DFT results

In the lab, Al (Fm-3m) shows a volume of 16.60 Å³/atom (diffraction).
Q: What does vdW-DF2 give for hcp Al in P63/mmc?
A: The volume is 17.6 Å³ per atom.

Task: estimate the DFT-PBEsol result for CaZnP in C2/m.
Answer: volume 20.5 Å³ per atom

Q: What does PBE0 give for Na$_{2}$NiPd$_{2}$Se$_{4}$ in Fmmm?
A: The volume is 22.7 Å³ per atom.

Q: What does HSE06+D3(BJ) give for BiSbSeTe$_{2}$ in P2/m (-0.75% uniaxial strain along [010])?
A: The volume is 29.5 Å³ per atom.

Task: estimate the DFT (r2SCAN) result for CaPdAu$_{4}$ in F-43m.
Answer: volume 19.3 Å³ per atom

Q: What does BEEF-vdW give for KLaSi2O6 in Fm-3m?
A: The volume is 10.1 Å³ per atom.

Q: What does DFT-PBEsol give for BeCdSi$_{2}$As$_{4}$ in I-4?
A: The volume is 21.1 Å³ per atom.

Q: What does DFT-PBEsol give for Hf$_{3}$SiO$_{8}$ in Immm?
A: The volume is 11.3 Å³ per atom.

Task: estimate the MACE-MPA-0 (machine-learned potential) result for NbNiGe in F-43m.
Answer: volume 15.8 Å³ per atom

Task: estimate the hybrid DFT (HSE06) result for ordered Ba$_{0.75}$Sr$_{0.25}$Mg in Im-3m.
Answer: volume 41.0 Å³ per atom

Task: estimate the HSE06+D3 result for MoCl$_{6}$ in P-31m (at 2 GPa).
Answer: volume 23.2 Å³ per atom

Task: estimate the PET-MAD-S 1.6 (machine-learned potential) result for CdZnSnSe$_{4}$ in I-4.
Answer: volume 27.5 Å³ per atom